Calculated properties

r²SCAN run on triclinic Hf11N12 [P-1], N_i center finished: binding energy for single-N insertion = -2.59 eV, lattice volume expansion due to a single nitrogen interstitial = 5.2 Å³, net cell magnetic moment change ΔM for one added N atom = 0.00 Bohr magnetons
r²SCAN run on tetragonal ScV2Al4 [I4/mmm] finished: crystal density = 3.73 g/cm³, energy of cohesion = 4.41 eV/atom, total density of states (TDOS) at EF = 0.36 per eV per atom
r²SCAN+rVV10 run on orthorhombic Ce3SbAs2 [Immm] finished: mean atomic volume = 29.7 Å^3/atom
r²SCAN run on monoclinic ZnSn2As3 [Cc] finished: formation energy per atom = -0.10 eV/atom
r²SCAN run on tetragonal Sc3TiNi4(111) [P4/mmm], no spin finished: E_surf = 1.62 J/m2
r²SCAN run on full-Heusler Co2FeSi finished: magnetic moment per atom = 1.50 μB per atom [measured: saturation moment per atom = 1.48 μB (full Heusler)]
r²SCAN run on ZnTe finished: equilibrium crystal shape (ECS) elongation = 1, flatness of the crystal's equilibrium form = 1, Wulff area fraction of the main facet family = 100 %, Wulff-averaged surface energy = 0.32 J/m2, nanoparticle formation energy (size 5 nm) = -0.492 eV/atom, sphericity (Wulff construction) = 0.90 [measured: surface energy = 0.56 J/m² ((110) face, fracture energy, fracture experiments)]
r²SCAN run on rhombohedral Ta2Al4C5 [R-3m] finished: mean atomic volume = 11.2 Å^3/atom
r²SCAN run on orthorhombic ZrBi2(010) [Pnnm] finished: E_surf = 0.76 J/m2
r²SCAN+rVV10 run on monoclinic ordered Hf0.5Zr0.5S3 [Pm] finished: modulus of rigidity (G) = 27 GPa, Young's modulus E = 68 GPa
r²SCAN run on tetragonal HoRh2Ge2 [I4/mmm] (remark: 4f moments left out) finished: magnetic moment per atom = 0.00 μB per atom
r²SCAN+rVV10 run on trigonal HoAuTeS [P3m1] (remark: 4f levels left out) finished: calculated E_gap = 1.21 eV
r²SCAN run on monoclinic Cu4FeGe2S7 [C2] finished: crystal density = 4.40 g/cm³, formation energy ΔEcp relative to the most competing phases = 0 meV/atom, energy of cohesion = 3.93 eV/atom [measured: density = 4.35 g/cm³ (monoclinic, X-ray density)]
r²SCAN run on YPdSn [Pnma] finished: mean atomic volume = 22.1 Å^3/atom
r²SCAN run on Co6Ga5Ge [Cmmm] finished: crystal density = 9.17 g/cm³, formation energy ΔEcp relative to the most competing phases = 24 meV/atom, energy of cohesion = 4.02 eV/atom, total density of states (TDOS) at EF = 0.26 per eV per atom
r²SCAN+rVV10 run on hexagonal Nb3GaC2 [P6_3/mmc] finished: magnetic moment per atom = 0.00 μB per atom
a calculation of effective masses (r²SCAN on HSE06's structure, without spin-orbit coupling) run on tetragonal Zn2SnS4 [I-42m] finished: energy separation between the highest and second-highest valence bands at the VBM k-point = 0.07 eV
G0W0 from r²SCAN, with the vacuum from r²SCAN run on zircon-type LaVO4(100) finished: E_vac − E_VBM at the G0W0 level = 8.62 eV, electron affinity from one-shot GW = 3.40 eV
r²SCAN (on a learned potential's structures, which DFT didn't relax again where its forces were small, with any size correction from that potential's own relaxations) run on monoclinic Ga2Si2O7 [C2/c], ion: Li, by: interstitial, directions: 1 finished: interstitial Li migration barrier along the lowest-energy path = 0.851 eV
r²SCAN+rVV10 run on α-ZrNBr finished: crystal density = 4.77 g/cm³, formation energy ΔEcp relative to the most competing phases = 43 meV/atom, energy of cohesion = 5.99 eV/atom
r²SCAN run on orthorhombic MgAgAl [Amm2] finished: magnetic moment per atom = 0.00 μB per atom
r²SCAN run on orthorhombic CaCu6In6(100) [Immm] finished: E_surf = 0.93 J/m2
r²SCAN run on triclinic V2Mo13(221) [P-1] finished: E_surf = 3.06 J/m2
an estimate of Ce³⁺'s light (r²SCAN+U ΔSCF and a learned potential's force constants, scaled to measurement) run on tetragonal Sr3AlO4F [I4/mcm] finished: estimated Ce³⁺ 5d→4f emission energy = 3.20 eV
r²SCAN run on trigonal Hf3BN2 [P-3m1] finished: bulk modulus B = 231 GPa
r²SCAN+rVV10 run on rhombohedral BSe(0001) [R-3m] finished: E_surf = 0.15 J/m2
r²SCAN run on tetragonal V3Rh2 [I4/mmm] finished: formation energy per atom = -0.30 eV/atom
r²SCAN run on tetragonal MgTiN2 [I-42d], V_N (q = 0) center, N-rich finished: E_form = 4.30 eV
PBEsol run on orthorhombic TaV3C [Pnma], C_i center finished: binding energy for single-C insertion = 0.82 eV, lattice volume expansion due to a single carbon interstitial = 6.1 Å³, net cell magnetic moment change ΔM for one added C atom = 0.00 Bohr magnetons
r²SCAN run on orthorhombic Dy2Rh2In(001) [Immm] finished: adsorption energy of intact CH4 (r²SCAN) = -0.16 eV
RPBE run on hexagonal ErRhSn(11-21) [P-62m] finished: H adsorption energy (RPBE) = -0.368 eV, RPBE Ead(CO) = -1.47 eV, ΔE_H* − ΔE_CO* from RPBE = 1.11 eV
r²SCAN run on orthorhombic AgCuIn2Sn2S8 [Imm2] finished: magnetic moment per atom = 0.00 μB per atom